Task: estimate the r²SCAN result for CuIn<sub>3</sub>Si<sub>2</sub> (P1).
Answer: ΔE<sub>f</sub> 0.02 eV atom⁻¹

Task: estimate the r²SCAN result for ZrO<sub>2</sub>(0 0 1) (C2/m).
Answer: γ<sub>surf</sub> 0.78 J/m²
As measured, ZrO2 (monoclinic, P21/c) has a mean surface energy of 1.9 J/m² (surface enthalpy, derived from experimental data).

Task: estimate the r²SCAN result for Zr<sub>6</sub>Ta<sub>2</sub>WTc<sub>7</sub>C<sub>8</sub>(0 0 1) (Pmm2).
Answer: γ<sub>surf</sub> 1.69 J/m²

Task: estimate the r²SCAN result for MnAl<sub>3</sub> (Pm-3m).
Answer: highest magnetic moment on any atom 3.36 μ_B, volume magnetization μ<sub>0M</sub> 0.00 T, Fermi-level spin polarization magnitude 0.00 % and E(lowest non-FM order) − E(FM) -67 meV per magnetic atom

Task: estimate the r²SCAN result for HoMnFeSi<sub>2</sub> (Cccm).
Answer: ΔE<sub>f</sub> -0.61 eV atom⁻¹

Q: What does r²SCAN give for Sc<sub>3</sub>B (R-3m)?
A: The volume is 19.1 A^3/atom.

Task: estimate the r²SCAN+rVV10 result for MnFeSe<sub>2</sub>I (Pmmm) (remark: the magnetic order is undecided).
Answer: net spin moment 0.00 μB/atom

Task: estimate the r²SCAN result for VCu (P2<sub>1</sub>/m).
Answer: computed E<sub>gap</sub> 0.00 eV

Q: What does HSE give for half-Heusler ScNiSb?
A: The computed E<sub>gap</sub> is 0.39 eV.
In the lab, it shows a band gap of 0.38 eV (Arrhenius fit of resistivity).

Q: What does r²SCAN give for ordered P<sub>2</sub>SeS<sub>4</sub> (I4<sub>1</sub>/amd)?
A: The computed E<sub>gap</sub> is 2.65 eV.

Task: estimate the HSE result for YRuO<sub>4</sub> (P2<sub>1</sub>/c).
Answer: computed E<sub>gap</sub> 1.89 eV

Q: What does r²SCAN+rVV10 give for PtGaTe<sub>3</sub> (R-3) (spin-unpolarized)?
A: The density is 7.91 g cm⁻³, the E<sub>coh</sub> per atom is 3.66 eV atom⁻¹ and the N(E<sub>F</sub>) is 0.029 per eV per atom.

Task: estimate the r²SCAN result for InVO4 (P21/m).
Answer: volume 10.4 A^3/atom
In the lab, InVO4 (Cmcm) shows a volume of 13.53 Å³/atom (diffraction).

Task: estimate the r²SCAN+rVV10 result for InAlBi2 (P-4m2).
Answer: volume 34.7 A^3/atom

Q: What does r²SCAN give for Sr<sub>2</sub>AlSbO<sub>5</sub> (Pca2<sub>1</sub>)?
A: The density is 4.72 g cm⁻³, the energy relative to competing phases is 37 meV per atom and the E<sub>coh</sub> per atom is 5.41 eV atom⁻¹.

Task: estimate the r²SCAN+rVV10 result for Y<sub>2</sub>NiSnSe<sub>6</sub> (Pmc2<sub>1</sub>).
Answer: net spin moment 0.00 μB/atom

Task: estimate the r²SCAN+U result for Sr<sub>2</sub>FeCrO<sub>5</sub> (Ima2).
Answer: net spin moment 0.00 μB/atom

Task: estimate the r²SCAN result for TiW<sub>3</sub>Si<sub>2</sub> (P4mm).
Answer: ΔE<sub>f</sub> -0.21 eV atom⁻¹

Q: What does GGA-PBEsol give for the (20-21) surface of TiTa2W2B4C3 (P-6m2)?
A: The γ<sub>surf</sub> is 3.90 J/m².

Task: estimate the r²SCAN result for YIn<sub>3</sub>N<sub>4</sub> (R3m).
Answer: ΔE<sub>f</sub> -0.51 eV atom⁻¹

Q: What does r²SCAN+rVV10 give for Na<sub>5</sub>Cd<sub>4</sub>ReO<sub>10</sub> (C2/m)?
A: The volume is 12.3 A^3/atom.

Q: What does r²SCAN give for Co<sub>3</sub>NiAlSi<sub>3</sub> (P1)?
A: The bulk modulus B<sub>0</sub> is 222 GPa.

Task: estimate the r²SCAN result for tetragonal LiYO<sub>2</sub>.
Answer: density 4.16 g cm⁻³, energy relative to competing phases 32 meV per atom and E<sub>coh</sub> per atom 5.99 eV atom⁻¹
As measured, LiYO2 (phase not stated) has a density of 4.12 g/cm³.

Task: estimate the r²SCAN+rVV10 result for InGaS<sub>3</sub> (Pnnm).
Answer: ΔE<sub>f</sub> -0.80 eV atom⁻¹

Q: What does r²SCAN give for FeN (P6<sub>3</sub>mc)?
A: The net spin moment is 0.00 μB/atom.

Q: What does r²SCAN give for ordered BeTe<sub>0.6</sub>Se<sub>0.4</sub>(1 1 8) (I-4m2)?
A: The γ<sub>surf</sub> is 0.54 J/m².

Q: What does r²SCAN give for AgRuTaO<sub>5</sub> (Pc)?
A: The density is 8.20 g cm⁻³, the energy relative to competing phases is 45 meV per atom, the E<sub>coh</sub> per atom is 5.71 eV atom⁻¹ and the N(E<sub>F</sub>) is 0.08 per eV per atom.

Task: estimate the r²SCAN result for SrMn<sub>2</sub>PtTe<sub>6</sub> (C2/m).
Answer: highest magnetic moment on any atom 4.19 μ_B, volume magnetization μ<sub>0M</sub> 0.31 T, Fermi-level spin polarization magnitude 96 % and E(lowest non-FM order) − E(FM) 11 meV per magnetic atom

Q: What does r²SCAN give for Sc3RhB2 (Cm)?
A: The density is 4.84 g cm⁻³, the energy relative to competing phases is 50 meV per atom, the E<sub>coh</sub> per atom is 5.75 eV atom⁻¹ and the N(E<sub>F</sub>) is 0.42 per eV per atom.

Q: What does r²SCAN+rVV10 give for AgGeSiTe<sub>4</sub> (P2/c)?
A: The volume is 31.7 A^3/atom.

Task: estimate the r²SCAN+rVV10 result for AuNbSbTe<sub>4</sub> (Amm2).
Answer: ΔE<sub>f</sub> -0.25 eV atom⁻¹

Task: estimate the r²SCAN+rVV10 result for quaternary Heusler FeCoRuSi.
Answer: highest magnetic moment on any atom 3.13 μ_B, volume magnetization μ<sub>0M</sub> 1.23 T, Fermi-level spin polarization magnitude 89 % and E(lowest non-FM order) − E(FM) 195 meV per magnetic atom
Experimentally, it has a saturation moment per atom of 1.2 μB (5 K, isothermal magnetisation).